Computed values

With r2SCAN0, we obtain for Be2F8Rb3Tl (space group No. 164) a net spin moment of 0.00 μB per atom. Calculations on the (1 2 1) surface of RuTa4 (space group No. 87) with DFT (r2SCAN) yield a surface energy σ of 2.77 J/m². With DFT (r2SCAN), we obtain for Pd2Sb2Sr (space group No. 129) a hyperbolic bandwidth of 0.00 eV, a C* of 36, a lightness L* of 76, a red–green coordinate a* of 3, a color coordinate b* of 36 and a lowest principal plasma energy of 2.57 eV. Calculations on Ga2GeS (space group No. 122) with Boltzmann equation in r2SCAN yield a wave-like tunneling fraction of the lattice thermal conductivity at 300 K from the Boltzmann transport equation with r2SCAN of 2.29 %, a lattice thermal conductivity anisotropy ratio κ_max/κ_min at 300 K (BTE, r2SCAN) of 1.01, a smallest principal value of the lattice thermal conductivity tensor at 300 K from the Boltzmann transport equation with r²SCAN of 9.29 W/mK, a mode-averaged phonon linewidth normalized by frequency at 300 K with the r2SCAN meta-GGA of 1.6 % and an average lattice thermal conductivity at 300 K (r2SCAN) of 9.34 W/mK. With G0W0 with spin-orbit coupling, we obtain for Ag2BeSnS4 (space group I-42m) a calculated band gap E_g of 1.60 eV. Calculations on Cd4ZnTe5 (space group R3m) with DFT (r2SCAN) yield a modulus of rigidity (G) of 15 GPa and a Young's modulus of 41 GPa. With hybrid DFT (HSE06), we obtain for sulvanite-type Cu3TaTe4 a calculated direct gap E_g^dir of 2.32 eV, a calculated SOC-corrected band gap of 1.74 eV, a calculated density of 6.69 g/cm^3 and an energy above the lowest-energy combination of other phases of -100 meV atom⁻¹. With DFT (r2SCAN), we obtain for AuSb (space group No. 225) a formation energy of -0.02 eV per atom. Calculations on GeInTe (space group No. 166) with r2SCAN+rVV10 (remark: without scattering by electrons) yield a lattice thermal conductivity κ_a at 300 K from r2SCAN BTE calculations of 13.39 W/mK, a component of the lattice thermal conductivity tensor along b at 300 K (DFT-r2SCAN, BTE) of 13.39 W/mK, a r2SCAN BTE lattice thermal conductivity along c at 300 K of 1.70 W/mK, a direction-averaged phonon thermal conductivity of the isotopically pure crystal at 300 K from the Boltzmann transport equation with r2SCAN of 10.01 W/mK and a max. principal κ_L (300 K, BTE, r2SCAN) of 13.39 W/mK. With r2SCAN+rVV10 with the gap of HSE06, with independent particles, we obtain for Bi8K2Se13 (space group No. 12) an extinction coefficient κ of the film at a wavelength of 193 nm of 1.42 and a thin-film refractive index (n) at λ = 193 nm of 0.77. With DFT (r2SCAN), we obtain for Pt8Zn (space group No. 139) a net spin moment of 0.00 μB per atom. Calculations on Be2Te3Zn (space group No. 9) with DFT (r2SCAN) yield a lattice thermal conductivity κ_a at 300 K from r2SCAN BTE calculations of 18.09 W/mK, a component of the lattice thermal conductivity tensor along b at 300 K (DFT-r2SCAN, BTE) of 16.04 W/mK, a r2SCAN BTE lattice thermal conductivity along c at 300 K of 17.87 W/mK, a cutoff MFP giving half of the total lattice thermal conductivity at 300 K by the BTE with the r2SCAN meta-GGA of 212.8 nm, a direction-averaged phonon thermal conductivity of the isotopically pure crystal at 300 K from the Boltzmann transport equation with r2SCAN of 18.83 W/mK and a τ_4ph⁻¹/τ_tot⁻¹ for heat-carrying modes (r2SCAN-BTE, T = 300 K) of 7.3 %. With HSE06 with spin-orbit coupling where it matters, at 300 K, we obtain for AgInTe3Zn (space group No. 8) a conduction-band DOS effective mass from HSE06 of 0.09 m₀. Calculations on the (1 1 1) surface of Mn3Ni12Ta (space group No. 229) with DFT (r2SCAN) yield a work function φ of 4.75 eV. Calculations on K2O5Zr2 (space group No. 52) with DFT (r2SCAN) yield a calculated density of 4.10 g/cm^3, an energy above the lowest-energy combination of other phases of 13 meV atom⁻¹ and a cohesive energy per atom of 6.10 eV per atom. As measured, it has a density of 4.08 g/cm³ (β, single crystal, X-ray density). With DFT (r2SCAN), we obtain for P3SZr2 (space group No. 99) a modulus of rigidity (G) of 76 GPa and a Young's modulus of 192 GPa. With DFT (r2SCAN), we obtain for AlV4W3 (space group No. 229) a cell volume per atom of 14.3 Å³ per atom. With DFT (r2SCAN), we obtain for BrNa3O (space group No. 221) a net spin moment of 0.00 μB per atom. With DFT (r2SCAN), we obtain for the (1 0 1) surface of AlAs3Ga2 (space group No. 119) (remark: may be polar) a surface energy σ of 1.04 J/m². Calculations on La4O9Sr3 (space group No. 9) with hybrid DFT (HSE06) yield a net spin moment of 0.00 μB per atom. With r2SCAN+U, we obtain for Cr4S8Si (space group No. 216) a K_0 of 68 GPa. With r2SCAN with the coupling to phonons, we obtain for Zr3ZnN (space group Cmcm) a r2SCAN electronic specific heat coefficient γ, including any spin-orbit correction of 12.39 mJ/(mol K²). With Boltzmann equation in r2SCAN+rVV10, we obtain for P3SbSn2Zn2 (space group No. 5) a wave-like tunneling fraction of the lattice thermal conductivity at 300 K from the Boltzmann transport equation with r2SCAN of 0.32 %, a lattice thermal conductivity anisotropy ratio κ_max/κ_min at 300 K (BTE, r2SCAN) of 1.15, a smallest principal value of the lattice thermal conductivity tensor at 300 K from the Boltzmann transport equation with r²SCAN of 17.34 W/mK, a mean ratio of phonon line width to phonon frequency at 300 K (DFT-BTE, r2SCAN) of 0.52 % and a r²SCAN+rVV10 κ_l,avg at T = 300 K of 18.3 W/mK. Calculations on Cu2ZnSiTe2S2 (space group Fmm2) (temperature: 300) with DFT (r2SCAN) yield a max. principal κ_L (300 K, BTE, r2SCAN) of 5.45 W/mK, a direction-averaged phonon thermal conductivity of the isotopically pure crystal at 300 K from the Boltzmann transport equation with r2SCAN of 4.96 W/mK, a τ_4ph⁻¹/τ_tot⁻¹ for heat-carrying modes (r2SCAN-BTE, T = 300 K) of 16.0 %, a cutoff MFP giving half of the total lattice thermal conductivity at 300 K by the BTE with the r2SCAN meta-GGA of 85.1 nm, a lattice thermal conductivity κ_a at 300 K from r2SCAN BTE calculations of 5.45 W/mK and a component of the lattice thermal conductivity tensor along b at 300 K (DFT-r2SCAN, BTE) of 4.85 W/mK. Calculations on CaMg5P4 (space group No. 164) with PBEsol, with HSE06's band energies yield a hole momentum relaxation time of 20 fs, a mobility of holes in the c direction for tetragonal, trigonal or hexagonal symmetry of 180 cm²/(V s), a hole mobility along the highest-mobility axis (full matrix elements) of 180 cm²/(V s), a magnitude of the thermoelectric power α for hole doping of 10¹⁸ cm⁻³ within that model of 380 uV/K, a density of states effective mass m*_d of holes from HSE06 bands of 0.61 m₀ and a μ_e ⊥ c (tetragonal, trigonal or hexagonal) of 97 cm²/(V s). With anisotropic Eliashberg theory in r2SCAN, we obtain for BHf5N4 (space group No. 87) an anisotropic Eliashberg T_c (r2SCAN) of 2.3 K. With DFT (r2SCAN), we obtain for Al2BeN4Si (space group No. 121) a lattice thermal conductivity κ_a at 300 K from r2SCAN BTE calculations of 102.00 W/mK, a component of the lattice thermal conductivity tensor along b at 300 K (DFT-r2SCAN, BTE) of 102.00 W/mK, a r2SCAN BTE lattice thermal conductivity along c at 300 K of 118.37 W/mK, a cutoff MFP giving half of the total lattice thermal conductivity at 300 K by the BTE with the r2SCAN meta-GGA of 127.5 nm, a direction-averaged phonon thermal conductivity of the isotopically pure crystal at 300 K from the Boltzmann transport equation with r2SCAN of 108.58 W/mK and a τ_4ph⁻¹/τ_tot⁻¹ for heat-carrying modes (r2SCAN-BTE, T = 300 K) of 2.4 %. With hybrid DFT (HSE06), we obtain for BaMgO6SrW (space group No. 216) a net spin moment of 0.00 μB per atom. Calculations on the (10-10) surface of InN3Zr4 (space group No. 194) with DFT (r2SCAN) yield a surface energy σ of 1.81 J/m². With rev-vdW-DF2, we obtain for ScAlCO (space group P63mc) a cell volume per atom of 11.6 Å³ per atom. As measured, ScAlCO (R-3m) has a volume of 11.55 Å³/atom (293 K, diffraction). Calculations on Bi2GeS4 (space group No. 160) with r2SCAN+rVV10 yield a K_0 of 36 GPa. Calculations on Er2Be2GeO7 (space group P-421m) with DFT (r2SCAN) yield a K_0 of 171 GPa.